Computed values

(11-20) trigonal Pb3SSeTe surface (space group P3m1, No. 156), 4.3 Å thick film / DFT-PBEsol / theoretical band gap 1.46 eV
(11-20) trigonal NiCoAs2 surface (space group P-3m1, No. 164), 7.2 Å thick film / optB86b-vdW / theoretical band gap 0.00 eV
NbS2, 2D form / DFT-HSE06 / theoretical band gap 0.00 eV
alpha-SnO, 2D form, 3L / r²SCAN+rVV10 / theoretical band gap 0.55 eV [expt.: SnO (P4/nmm): optical gap = 4.2 eV (nanostructure, 1 layer, electron energy-loss onset)]
trigonal AlTlPAs (space group P3m1, No. 156) / optB86b-vdW / theoretical band gap 0.00 eV
CrFe4 (space group C2/m), (100) surface, 17.2 Å film / DFT-PBE (remark: doubtful) / theoretical band gap 0.00 eV
SbVSe4, sheet / WC / theoretical band gap 0.00 eV
PtHfS4, 2D form / DFT-HSE06 / theoretical band gap 1.69 eV
(10-10) wurtzite MgTe surface, 4.0 Å thick film / HSE06@PBE / theoretical band gap 3.60 eV [expt.: bulk MgTe (β, wurtzite, P63mc): band gap = 3.49 eV (direct)]
ordered Mg0.5Zn0.5O, (001) surface slab, ca. 11 Å thick / DFT-PBEsol / theoretical band gap 1.43 eV
Sc3InAlN5 (space group Imm2), (010) surface, 4.5 Å film / revTPSS / theoretical band gap 1.20 eV
(100) tetragonal GaMnGe surface (space group P4/nmm, No. 129), 5.9 Å thick film / DFT-PBEsol / theoretical band gap 0.00 eV
LiAg2Ge, (110) film, about 9 Å thick, with Pd for the outermost Ag / DFT-PBE / theoretical band gap 0.00 eV
C (space group R-3m), sheet, 3 layers / LAK / theoretical band gap 0.00 eV [expt.: C (graphene, P6/mmm): band gap = 0.26 eV (monolayer, film, epitaxial graphene on SiC, substrate-induced gap)]
(001) cubic Ta2C surface (space group Fd-3m, No. 227), 6.6 Å thick film / optB88-vdW / theoretical band gap 0.00 eV [expt.: bulk Ta2C (hexagonal L'3 type, P63/mmc): band gap = 0 eV (a metal, no gap)]
(001) orthorhombic perovskite MgGeO3 surface, 9.9 Å thick film / DFT (LDA) / theoretical band gap 1.81 eV [expt.: bulk MgGeO3 (Pbca): optical gap = 5.68 eV (polycrystal, 295 K, diffuse reflectance)]